DFT results

## marcasite-type copper diselenide
PET-OMAD-S (machine-learned potential) results
E_f: -0.11 eV/atom
experiment: formation enthalpy = -43.1 kJ/mol (at 298 K, by calorimetry)

## Na3TaNb2O9 (Amm2, No. 38)
DFT-PBEsol results
E_f: -2.63 eV/atom

## K2NaLiTa4O12 (Amm2, No. 38)
SevenNet-l3i5 (machine-learned potential) results
E_f: -2.65 eV/atom

## TiTaSi4 (C2/m, No. 12)
DFT (LDA) results
remark: doubtful: it includes the strain energy of another functional's geometry
E_f: -0.52 eV/atom

## GaAl4PAs4 (R3m, No. 160)
PET-OMAD-S (machine-learned potential) results
E_f: -0.43 eV/atom

## HfSeTe (P3m1, No. 156)
MS2 results
remark: doubtful: it includes the strain energy of another functional's geometry
E_f: -1.09 eV/atom

## GeSb2S2Te2 (R3m, No. 160), 2D slab, 1 layer
DFT (LDA) results
remark: doubtful: it includes the strain energy of another functional's geometry
E_f: -0.16 eV/atom

## Mg2Ag5 (Immm, No. 71)
revTPSS results
remark: doubtful: it includes the strain energy of another functional's geometry
E_f: -0.06 eV/atom

## CuSnO2 (P4mm, No. 99), 2D slab, 1 layer
SevenNet-l3i5 (machine-learned potential) results
remark: doubtful: it includes the strain energy of another functional's geometry
E_f: -0.83 eV/atom

## zinc blende gallium antimonide (F-43m, No. 216)
SevenNet-0 (machine-learned potential) results
E_f: -0.14 eV/atom
experiment: formation enthalpy = -41.9 kJ/mol

## KMgNiO6I (P312, No. 149)
DFT-r2SCAN results
remark: doubtful
E_f: -1.47 eV/atom

## CSi3 (P3m1, No. 156)
r2SCAN+rVV10 results
remark: doubtful: it includes the strain energy of another functional's geometry
E_f: 0.28 eV/atom

## Ti2Rh3Co3 (P-4m2, No. 115)
DFT-PBE results
E_f: -0.43 eV/atom

## Ca6SnGeO2 (Fm-3m, No. 225)
SevenNet-0 (machine-learned potential) results
E_f: -1.63 eV/atom

## Al2PAs (R3m)
DFT-PBEsol results
E_f: -0.50 eV/atom

## HfTaS2Te2 (P2/m, No. 10)
DFT (LDA) results
remark: doubtful: it includes the strain energy of another functional's geometry
E_f: -1.01 eV/atom

## RuPt (C2/m, No. 12)
DFT-r2SCAN results
remark: doubtful: it includes the strain energy of another functional's geometry
E_f: 0.10 eV/atom

## WSnS4 (Pmma, No. 51)
PBE+D3(BJ) results
E_f: -0.43 eV/atom

## TaNbCN (Pmm2)
DFT-PBE results
E_f: -0.72 eV/atom

## TaNbMo2Se8 (Pmm2, No. 25)
optB88-vdW results
E_f: -0.74 eV/atom

## GeSi9 (Cm, No. 8)
DFT-PBEsol results
E_f: 0.00 eV/atom

## NaLiH4N2 (Fdd2, No. 43)
PBEsol+D3(BJ) results
remark: doubtful: it includes the strain energy of another functional's geometry
E_f: -0.50 eV/atom

## TiMo5 (P2/m, No. 10)
PET-OMat-S (machine-learned potential) results
E_f: -0.09 eV/atom

## MoSSe (P3m1, No. 156)
rev-vdW-DF2 results
remark: doubtful: it includes the strain energy of another functional's geometry
E_f: -0.85 eV/atom